formula & symmetry & case & functional & remark & result & measured \\
\hline
ε-CoSi & - & - & PBEsol & - & polycrystalline longitudinal elastic wave velocity v$_l$ 7.765 km s⁻¹; transverse wave speed c$_T$ in a polycrystalline solid 4.327 km s⁻¹; Debye temperature from elastic constants 654.0 K & Debye temperature = 625 K (single crystal, from elastic constants, from measured low-temperature elastic constants) \\
Ge3 La1 Pt1 & I4mm, #107 & +3% strain applied along the [001] axis & HSE06 & without LO-TO splitting & highest-frequency Γ mode without LO–TO splitting 235 1/cm & - \\
S5 Se1 W2 Zr1 & Cm, #8 & under 4.5 GPa & r2SCAN+rVV10 & - & distance from zirconium to the furthest atom in its first coordination sphere 2.636 Å; relative volume change -8.272 % & - \\
Ag1 Ga3 Sc2 & Pmm2, #25 & - & r2SCAN & - & a 3.228 Å; unit cell dimension b 4.411 Å; lattice constant c 7.583 Å; density 6.260 g/cc; mean distance to the closest neighbouring atom 2.664 Å; distance from gallium to the furthest atom in its first coordination sphere 2.548 Å & - \\
Al2 Mo1 Ti3 & P4/mmm, #123 & same cell size and shape as Ti$_3$MoGa$_2$ & r2SCAN & doubtful & bulk resistivity × MFP, c direction 34.15 10⁻¹⁶ Ω m² & - \\
Ti2NiSi & P4/mmm & on the lattice of V2NiSi & HISS & - & computed band gap E$_g$ 0.00 eV & - \\
As3 I4 P1 Te4 & P3m1, #156 & +1.6% strain applied along the [1$\bar{1}$00] axis & r2SCAN+D3(BJ) & - & lowest zone-center optical phonon frequency (negative if imaginary) 57.19 1/cm & - \\
Hf2 Se4 Te2 Zr1 & P3m1, #156 & - & rVV10 & - & ΔE$_f$ -1.12 eV per atom & - \\
Al1 As2 Ga1 & P3m1, #156 & - & r2SCAN & - & lowest zone-center optical phonon frequency (negative if imaginary) 64.61 1/cm; isotropic average of the lattice thermal conductivity tensor at room temperature 44.33 W/(m K); lattice thermal conductivity perpendicular to the c axis at room temperature 47.93 W/(m K); isotopically pure lattice thermal conductivity κ$_{pure}$ at room temperature, averaged over x, y and z 45.19 W/(m K) & Al0.5Ga0.5As (alloy, F-43m): thermal conductivity = 11 W/(m K) (alloy) \\
Co2 Ni3 Ti3 & P$\bar{6}$2m, #189 & - & r2SCAN+rVV10 & - & DOS near E$_F$ (about ±0.2 eV) 0.843 states/eV per atom & - \\
Cd3SSeTe & P3m1 & - & Stillinger-Weber (force field) & without LO-TO splitting & highest-frequency Γ mode without LO–TO splitting 350 1/cm & - \\
Au1 Mg4 & I4/mmm, #139 & - & MACE-MPA-0 (machine-learned potential) & without LO-TO splitting & highest-frequency Γ mode without LO–TO splitting 265 1/cm & - \\